Calculated properties

We ran DFT (PBE) on Tl4V2O7 (P-3m1) (+1% uniaxial strain along [1-100]) and found that its mean atomic volume is 19.5 A^3/atom. In the lab, unstrained Tl4V2O7 (P-3m1) shows a volume of 18.17 Å³/atom (293 K, diffraction).
When ordered HgS0.6Se0.4 (I-4m2) is calculated with revTPSS (remark: doubtful: it includes the strain energy of another functional's geometry), the formation energy per atom is -0.11 eV/atom.
We ran DFT (PBE) on Al2As5Ga2In (Cm) (+2% axial strain in the [010] direction) and found that its lattice parameter along the a axis is 13.63 Å, its unit cell dimension b is 4.206 Å, its c-axis length is 10.07 Å, its mass per unit volume is 4.528 g/cm^3, its average distance from each atom to its closest neighbor is 2.503 Å and its minimum first-shell distance around As is 2.473 Å.
We ran DFT (LDA) on Ge5Si (P2/m) and found that its theoretical min. direct gap is 0.279 eV.
When elpasolite CrF6KRb2 is calculated with TASK, the magnetic moment is 0.30 μB per atom.
We ran DFT (PBEsol) on cubic perovskite strontium titanium oxide (-1% axial strain in the [110] direction) and found that its mean atomic volume is 11.7 A^3/atom. Measurements on unstrained SrTiO3 (Pm-3m) find a volume of 11.91 Å³/atom (diffraction).
When C3Si2Ta (P3m1) is calculated with DFT (PBE), the mass per unit volume is 6.418 g/cm^3, the average distance from each atom to its closest neighbor is 1.951 Å, the lattice parameter along the a axis is 3.179 Å, the c-axis length is 16.15 Å and the mean distance between the tantalum site and the 4 closest atoms is 2.072 Å.
We ran DFT (PBEsol) on AuCoIn (P63/mmc) and found that its magnetic moment is 0.23 μB per atom.
When BiLiSe2 (R-3m) is calculated with DFT (PBE), the formation energy per atom is -0.73 eV/atom.
We ran SevenNet-0 (machine-learned potential) on rhombohedral silver bismuth diselenide ((11-20) plane strained biaxially by +1.2%) and found that its ΔE vs. the undeformed cell is 1.499 meV per atom and its avg. in-plane stress (+ = tension) is 0.782 GPa.
When V4Zn5 (I4/mmm) ((001) plane strained biaxially by +1.6%) is calculated with DFT (PBEsol), the mean atomic volume is 13.6 A^3/atom. Experiment gives unstrained V4Zn5 (I4/mmm) a volume of 14.22 Å³/atom (diffraction).
We ran HSE06@PBE on ordered Mg0.25Zn0.75O (Pmm2) ((001) plane strained biaxially by +1.5%) and found that its theoretical band-gap energy is 2.90 eV. As measured, Mg0.25Zn0.75O (alloy, wurtzite, P63mc) has a band gap of 3.8 eV (film, 300 K, optical absorption).
We ran Tersoff (force field) on ordered Ge0.25Si0.75 (P-4m2) (+3.6% biaxial (100) strain at constant perpendicular cell length) (remark: without LO-TO splitting) and found that its highest optical phonon frequency at Γ is 478 cm-1. Experimentally, Ge0.25Si0.75 (diamond-type random alloy, Fd-3m) has a highest zone-centre phonon of 502 cm⁻¹ (film, 300 K, Raman scattering).
When wurtzite zinc(II) selenide (P63mc) ((10-10) plane strained biaxially by -1.2%) is calculated with DFT (PBE), the mean atomic volume is 23.3 A^3/atom. In experiments on unstrained ZnSe (P63mc), the volume is 22.39 Å³/atom (diffraction).
When cubic Laves phase Mn2Zr (spin-restricted) is calculated with DFT (PBE), the electronic DOS in a window of about ±0.2 eV centered on the Fermi energy is 1.808 states/eV per atom and the energy relative to the FM-initialized state is 40.05 meV per Mn atom.
We ran DFT (PBE) on Al3As2N (P3m1) and found that its formation energy per atom is -0.40 eV/atom.
When BeP2Sn (I-42d) is calculated with DFT (PBEsol) (remark: without LO-TO splitting), the highest optical phonon frequency at Γ is 593 cm-1.
We ran DFT (PBEsol) on silver aluminium telluride (Pm) (+3% axial strain in the [100] direction) and found that its lattice parameter along the a axis is 7.631 Å, its unit cell dimension b is 7.800 Å, its c-axis length is 7.280 Å, its mass per unit volume is 5.980 g/cm^3, its average distance from each atom to its closest neighbor is 2.703 Å and its minimum first-shell distance around Te is 2.719 Å.
When ordered Ta0.25Nb0.75C (R-3m) is calculated with DFT (PBEsol), the elastic stiffness coefficient c33 is 563.9 GPa, the elastic stiffness coefficient c44 is 261.1 GPa, the VRH Poisson's ratio is 0.224, the longitudinal wave velocity of the polycrystalline aggregate is 8.051 km/s, the isotropic aggregate VS is 4.804 km/s and the ΘD (elastic) is 711.9 K.
We ran PET-OMAD-S (machine-learned potential) on Ga2In2P3Sb (Amm2) and found that its formation energy per atom is -0.18 eV/atom.
When scandium orthotantalate (P21) ((100) plane strained biaxially by +4.5%) is calculated with DFT (LDA), the direction-averaged hole mass mh (harmonic mean) is 1.022 m0, the ΔE vs. the undeformed cell is 51.70 meV per atom and the avg. in-plane stress (+ = tension) is 16.15 GPa.
We ran DFT (LDA) on ScInBi2O6 (R3) (+4.5% shear strain between [0001] and [11-20]) (remark: doubtful) and found that its conduction-band effective mass is 0.78 m0.
We ran PET-OMAD-S (machine-learned potential) on LaY (R3m) ((0001) plane strained biaxially by -1.5%) and found that its mean atomic volume is 32.1 A^3/atom.
We ran DFT (PBE) on LiNaNbS6Ta (R3) and found that its mass per unit volume is 3.961 g/cm^3, its average distance from each atom to its closest neighbor is 2.387 Å, its lattice parameter along the a axis is 6.520 Å, its c-axis length is 16.95 Å and its average S-site bond length (first coordination sphere) is 2.568 Å.
We ran DFT (PBEsol) on GeN2OSi (Cc) ((010) plane strained biaxially by +3%) (remark: doubtful) and found that its ΔE vs. the undeformed cell is 18.94 meV per atom.
We ran DFT (PBE) on SnGe (R-3m) (+2.25% uniaxial strain along [11-20], other dimensions held) and found that its average distance from each atom to its closest neighbor is 2.606 Å, its minimum first-shell distance around Ge is 2.510 Å and its first-shell Ge bond distance (max.) is 2.717 Å.
When wurtzite aluminium antimonide ((0001) plane strained biaxially by -0.5%) is calculated with HSE06@PBE, the theoretical min. direct gap is 1.573 eV. Measurements on unstrained AlSb (F-43m) find a smallest direct gap of 2.22 eV (300 K, optical).
When TlBr (Cmcm) is calculated with HSE06@PBE, the theoretical min. direct gap is 2.736 eV. As measured, TlBr (Pm-3m) has a smallest direct gap of 3.05 eV (optical).
When rock-salt YN (Fm-3m) (+1.6% biaxial strain in the (001) plane, other dimensions held) is calculated with DFT (PBEsol), the ΔE vs. the undeformed cell is 8.665 meV per atom and the avg. in-plane stress (+ = tension) is 6.276 GPa.
We ran DFT (PBE) on ordered Ge0.75Si0.25O2 (Immm) (-1.2% axial strain in the [100] direction) and found that its conduction-band effective mass is 0.28 m0.
When zinc-blende ZnS (-0.5% axial strain in the [110] direction) is calculated with PBE+D3(BJ), the ΔE vs. the undeformed cell is 0.150 meV per atom and the uniaxial stress (tension positive) is -0.449 GPa.
We ran PET-OMat-S (machine-learned potential) on GeLaLiP2 (Pmmm) (remark: without LO-TO splitting) and found that its highest optical phonon frequency at Γ is 341 cm-1.